{"compound": "Heusler ScCu₂In", "method": "RPBE", "unit cell dimension a [Å]": 6.5006, "experiment": "a = 6.362 Å (diffraction)"}
{"compound": "amorphous In-Ga-O with In:Ga = 3:1", "system": "O atom (bonded to 4 In; 2.14 Å from the defect) at interstitial H (charge -1; as H on metal; nearest metals Ga at 1.5 Å, In at 2.3 Å, In at 2.5 Å, In at 3.3 Å and Ga at 3.4 Å)", "method": "HSE06 on r²SCAN geometries", "remark": "such values missed their lab check; a learned potential made the glass; usually not the lowest form at this charge; includes a lasting rearrangement of the glass", "C_Q (e²qQ/h) of ¹⁷O [MHz]": -2.67}
{"compound": "[MnF₂(H₂O)₄]⁺ + F⁻ ⇌ [MnF₃(H₂O)₃] + H₂O in water", "method": "LC-ωPBE-D3(BJ)/SMD//B3LYP-D4 with no outer waters", "remark": "the same calculation in ωB97M-V/SMD missed its lab check; the method's mean absolute error on like measurements is 8.8 log units", "lg K for complex formation at 25 °C": 17.5}
{"compound": "isolated slab with 8 metal-atom layers built from bulk P21/c Hf₀.₅Zr₀.₅O₂ in the (110) orientation", "system": "Hf/Zr alternating plane by plane, εxx = εyy = -3%, unpassivated", "method": "r²SCAN+rVV10", "remark": "this method missed its lab check", "Δd_7,8/d_bulk (cation layers counted from the higher-vacuum-level face) [%]": -14.5}